Calculated properties

CrPdNi4 in F-43m by DFT (PBEsol) (remark: not the ground state) => lowest zone-center optical phonon frequency (negative if imaginary) 74.89 cm^-1
ZnZr₃ in No. 25 by DFT (PBEsol) (remark: doubtful: the average over energy may be far from the value at the Fermi level itself, and can even change the other way) => density of states within about 0.2 eV of the Fermi energy 1.040 states/eV per atom
In2Ga2Te5S in Cm by r²SCAN+rVV10 => atomic volume 30.6 Å³/atom
MgGa₂Al₂ in No. 139 by r²SCAN+SOC => atomic volume 18.6 Å³/atom
Ta2RuAl3 in R-3m by DFT (LDA) => heat of formation -0.40 eV per atom
Mg2InSbO6 in R3 by DFT (LDA) => reciprocal of the direction-averaged inverse hole effective mass 2.637 m₀
AgGaSe₂O₈ in No. 12, (001) biaxial strain, ε = -2% by hybrid DFT (HSE06) => calculated energy band gap 3.40 eV
Li₃Pb in No. 225, 3 GPa by HSEsol => density of states within about 0.2 eV of the Fermi energy 0.256 states/eV per atom, ⟨v_F⟩ 10.19 10⁵ m/s
InAl₃N₃P in No. 156 by r²SCAN+D4 => density of states within about 0.2 eV of the Fermi energy 0.064 states/eV per atom
LaCuTe in No. 187 by rev-vdW-DF2 => heat of formation -0.75 eV per atom
chalcopyrite ZnSnAs₂, (001) biaxial strain, ε = -1% by optPBE-vdW => atomic volume 26.5 Å³/atom [experiment: unstrained ZnSnAs2 (I-42d): volume 25.04 Å³/atom (diffraction)]
CdScS₂ in No. 166 by DFT (PBEsol) => heat of formation -1.21 eV per atom
CsMgCuSe₂ in No. 67 by hybrid DFT (HSE06) => electron effective mass m* 0.39 m₀
ZnGePAs in No. 160, 1 GPa by OFR2 => density of states within about 0.2 eV of the Fermi energy 0.061 states/eV per atom
K4SiGeP4 in I222, +2% uniaxial strain along [001] by DFT (r2SCAN) => E_strained − E_unstrained 1.392 meV per atom, uniaxial stress σ (positive in tension) 0.785 GPa
CsAuMgTe2 in Cmme, +3% biaxial strain in the (010) plane by DFT (PBEsol) (remark: without LO-TO splitting) => maximum zone-center phonon frequency (no LO-TO splitting) 273 cm^-1
SrCa₂As₂ in No. 164, (0001) biaxial strain, ε = +1.2% by r²SCAN+D3(BJ)-ATM => lowest zone-center optical phonon frequency (negative if imaginary) 100.2 cm^-1, average high-frequency dielectric constant 6.504, polarization-averaged long-wavelength refractive index 2.550, n_e − n_o 0.087
h-ZrRuP by r²SCAN+rVV10 => atomic volume 15.2 Å³/atom
rhombohedral Sb2Te3 in R-3m by HSE06+D3(BJ) => atomic volume 30.3 Å³/atom [experiment: volume 31.24 Å³/atom (diffraction)]
Fe₅S₄ in No. 87 by SOGGA => heat of formation -0.48 eV per atom
ZnSnO₃ in No. 12 by DFT (PBEsol) (remark: without LO-TO splitting) => maximum zone-center phonon frequency (no LO-TO splitting) 664 cm^-1
KMg₂Cd₂Sb₃ in No. 166 by DFT (PBEsol) => heat of formation -0.32 eV per atom
VTaGe₄ in No. 2 by DFT (r2SCAN) => lattice parameter a 3.323 Å, cell parameter along the b axis 4.782 Å, c-axis length 6.642 Å, crystal density 9.431 g/cm3, mean nearest-neighbour (NN) spacing 2.683 Å, average distance between Ta and its 10 nearest neighbours 2.760 Å
eta-Mn₃N₂ by r²SCAN+rVV10 => density of states within about 0.4 eV of the Fermi energy 0.317 states/eV per atom, largest on-site spin moment 3.504 μ_B [experiment: ordered moment 3.4 μB (for Mn, 11 K, neutron powder diffraction)]